Simulation summary

Compound & Symmetry & experiment & Method & Incompressibility [GPa] \\
\hline
BaPd$_{4}$Bi$_{12}$ & Im$\bar{3}$ & - & r2SCAN+rVV10 & 69 \\
RbMo3Te3 & P63/m & - & DFT-r2SCAN & 29 \\
Mg$_{3}$TiIn$_{8}$Sn$_{4}$As$_{16}$ & I$\bar{4}$m2 & - & r2SCAN+rVV10 & 58 \\
La2SnSb & Cmcm & - & DFT-r2SCAN & 55 \\
Ni$_{4}$InSb & Cmcm & - & DFT-r2SCAN & 155 \\
Mo2Ni6P3 & Pmmn & - & DFT-r2SCAN & 239 \\
Y24Cu7NiO48 & P-1 & - & r2SCAN+U & 151 \\
Sc$_{2}$GeO$_{2}$ & I4/mmm & - & DFT-r2SCAN & 83 \\
LiGdCuTe$_{4}$ & P4/nmm & - & r2SCAN+rVV10 & 37 \\
face-centered cubic Pr & - & Pr (hexagonal, P63/mmc): bulk modulus 28.8 GPa & DFT-r2SCAN & 32 \\
La$_{4}$Ir & I4$_{1}$/amd & - & DFT-PBEsol & 38 \\
zeta′-Ag$_{2}$Ga & - & - & DFT-r2SCAN & 97 \\
CaSn$_{4}$Te$_{5}$ & I4/mmm & - & r2SCAN+rVV10 & 45 \\
K$_{24}$Ag$_{7}$MgF$_{48}$ & P$\bar{1}$ & - & DFT-r2SCAN & 33 \\
MgHgSeS & R3m & - & DFT-r2SCAN & 53 \\
Ca$_{7}$Ir$_{16}$VO$_{48}$ & P1 & - & DFT-r2SCAN & 111 \\
NaAlTe3 & P21/c & - & r2SCAN+rVV10 & 18 \\
Ni$_{3}$N & P6$_{3}$22 & - & DFT-r2SCAN & 222 \\
CrTiN$_{2}$ & R$\bar{3}$m & - & r2SCAN+rVV10 & 286 \\
CdSb$_{4}$Se$_{7}$ & P$\bar{3}$m1 & - & r2SCAN+D4 & 35 \\
C54 TiSi$_{2}$ & - & bulk modulus 148.9 GPa (single crystal, Hill average of Nakamura's measured elastic constants) & DFT-PBEsol & 153 \\
NdAsO4 & P21/c & - & DFT-r2SCAN & 115 \\
CeCo2GeC & Cmcm & - & DFT-r2SCAN & 152 \\
PrSnGe & Cmcm & - & r2SCAN+rVV10 & 69 \\